Experiment gives InSe (R3m) a thermal conductivity of 0.76 W/(m K) (along c, 295 K, time-domain thermoreflectance).
Task: estimate the Boltzmann equation in r2SCAN+rVV10 result for β-InSe.
Answer: share of the lattice thermal conductivity that is tunnelling between modes at 300 K by the Boltzmann equation in r2SCAN 0.54 %, ratio of the lattice thermal conductivity in r2SCAN with dispersion forces at 300 K in the best direction to that in the worst 7.6, lattice thermal conductivity in its worst direction at 300 K by the Boltzmann equation in r2SCAN 1.38 W/(m K), mean width of the phonons, as a share of their frequency, in r2SCAN with dispersion forces at 300 K 0.9 % and mean lattice thermal conductivity at 300 K by the Boltzmann equation in r2SCAN 7.43 W/(m K)

Task: estimate the Boltzmann equation in r2SCAN result for tetragonal AgY5Te4 (space group No. 87).
Answer: share of the lattice thermal conductivity that is tunnelling between modes at 300 K by the Boltzmann equation in r2SCAN 3.40 % and mean width of the phonons, as a share of their frequency, at 300 K by the Boltzmann equation in r2SCAN 0.88 %